formula, symmetry, case, theory, remark, result, measured
B3Al5As3P5, R3m, -, r2SCAN, -, volume 18.0 Å3/atom, -
NaBaLaBr6, P3, +0.5% (0001) biaxial strain, PET-MAD-S 1.6 (machine-learned potential), -, E(ε) − E(0) 0.206 meV/atom; ⟨σ_∥⟩ (tension positive) 0.213 GPa, -
C2F6Hg2O6S2, P-1, at 6 GPa, rVV10, doubtful: the cell isn't fully relaxed; without LO-TO splitting, top zone-centre optical mode 1181 cm-1, -
Mn2FeAs, F-43m, -, PBEsol, -, volume 11.2 Å3/atom, -
Ni4CuAgIn6, P2/m, +0.8% [100] uniaxial strain, r2SCAN, -, a 5.300 Å; b 8.851 Å; cell length c 5.330 Å; mass density 8.326 g/cc; mean nearest-neighbor separation 2.643 Å; shortest In–neighbor distance in the first coordination shell 2.634 Å, -
Co2AlSi2, P-3m1, -, revTPSS, -, DOS near E_F (about ±0.2 eV) 0.293 states/eV per atom, -
B2 VRu, Pm-3m, -1.2% uniaxial strain along [111], PBEsol, -, DOS near E_F (about ±0.2 eV) 1.634 states/eV per atom; ⟨v_F⟩ 3.037 10⁵ m/s; E(ε) − E(0) 1.843 meV/atom; axial stress under uniaxial loading (tensile positive) -3.670 GPa, -
SiO2, P212121, -, Tersoff (force field), -, volume 15.3 Å3/atom, volume = 15.57 Å³/atom (diffraction)
V3FeAl2C2, P3m1, "+2% biaxial strain parallel to (0001), zero out-of-plane strain", SOGGA, -, magnetization M 0.23 μ_B/atom, -
ScGaN2, P3m1, -, HSE06, -, computed energy band gap 3.34 eV, -
PbCdSe2, C2/m, -, PET-MAD-S 1.6 (machine-learned potential), -, E_f -0.65 eV/atom, -
HfTi2SiO8, Pmmn, -, GAM, -, computed energy band gap 1.64 eV, -
Ga6P2AsSb3, P3m1, -, r2SCAN+D3(BJ), -, E_f -0.27 eV/atom, -
distrontium diborate, Immm, -, r2SCANh, -, computed min. direct gap 4.511 eV, -
Mn2CoPtNi2, P4mm, -, LDA, -, volume 11.3 Å3/atom, -
SrAsF, Cmcm, at the lattice parameters of BaAsF, PBEsol+D3(BJ), "doubtful: the k-mesh, or the interpolation on it, may be too coarse", DOS near E_F (about ±0.2 eV) 0.161 states/eV per atom, -
gallium mononitride, R3m, -, r2SCAN, -, m_h* (harmonic average over directions) 0.414 mₑ, "GaN (hexagonal, P63mc): hole mass = 0.8 m_e (300 K)"
Mn6BGe2, P-62m, +0.5% uniaxial strain along [11-20], PBEsol, -, DOS near E_F (about ±0.2 eV) 0.734 states/eV per atom; spin polarization ratio near the Fermi energy 64.09 %; largest on-site spin moment 2.371 μB; E(ε) − E(0) 0.137 meV/atom; axial stress under uniaxial loading (tensile positive) 1.089 GPa, -
FePd8Cu2, C2/m, "+2% biaxial strain parallel to (001), zero out-of-plane strain", EAM (force field), -, E(ε) − E(0) 13.57 meV/atom; ⟨σ_∥⟩ (tension positive) 7.346 GPa, -
CsCuF6, R-3, -, PBEsol, -, volume 16.1 Å3/atom, -
In4Bi2Se9, P-1, -, r2SCAN+D3(BJ), -, E_f -0.59 eV/atom, -
chalcopyrite magnesium silicon diphosphide, -, -4.5% [110] uniaxial strain, HSE06, -, volume 20.4 Å3/atom, unstrained MgSiP2 (I-42d): volume = 20.65 Å³/atom (diffraction)
SrCaSn4, P2/m, -, MACE-MPA-0 (machine-learned potential), -, bulk elastic modulus 36 GPa, -
LuGaSn2, P4/nmm, -, WC, -, E_f -0.39 eV/atom, -
C10H16N4O4, P21/c, -, rev-vdW-DF2, -, computed energy band gap 3.04 eV, -
TiTa5Ge3, R3, +1.6% (0001) biaxial strain, LDA, -, DOS near E_F (about ±0.2 eV) 0.488 states/eV per atom, -
Rb2LaBiS4, P2/m, -, PBEsol, -, m_h* (harmonic average over directions) 0.642 mₑ, -
Fe3As2O8, P-1, -2% (001) biaxial strain, PET-OMat-S (machine-learned potential), -, E(ε) − E(0) 4.287 meV/atom; ⟨σ_∥⟩ (tension positive) -2.450 GPa, -
TiTa2NiSi4, Pmm2, external pressure of 3 GPa, HSE06, -, computed energy band gap 0.00 eV, -
CaMnAsH, P4/nmm, at 5 GPa, r2SCAN, -, DOS near E_F (about ±0.2 eV) 0.375 states/eV per atom; spin polarization ratio near the Fermi energy -15.68 %; largest on-site spin moment 2.193 μB, -
AgPAsN, I212121, -, r2SCAN, -, DOS near E_F (about ±0.2 eV) 0.044 states/eV per atom, -
HfZr3P4, P-3m1, -, vdW-DF-cx, -, DOS near E_F (about ±0.4 eV) 0.304 states/eV per atom, -